Calculated properties

Al3InSb4 (P-4m2, No. 115) | LDA | volume: 30 Å³/atom
hcp Hf (P63/mmc), -1.5% biaxial strain in the (10-10) plane | PET-OMAD-S (machine-learned potential) | volume: 21 Å³/atom; vs experiment: unstrained Hf (P63/mmc): volume = 22.38 Å³/atom (diffraction)
rock-salt InSb (Fm-3m) | RPBE | volume: 30 Å³/atom; vs experiment: InSb (F-43m): volume = 33.85 Å³/atom (diffraction)
PbSi3C2Ge2 (R3m) | GFN1-xTB (tight binding) | volume: 17 Å³/atom
O5SnW (I4mm, No. 107) | CHGNet 0.3.0 (machine-learned potential) | volume: 19 Å³/atom
C4GeSn3 (Pmm2, No. 25) | rev-vdW-DF2 | volume: 16 Å³/atom
Al2Ga2O8Sn (C2/m, No. 12), biaxial ε_∥ = +1%, (100) plane | PBEsol | volume: 11 Å³/atom
NaLaTi2O6 (Pmm2), at 2.5 GPa | LDA | volume: 11 Å³/atom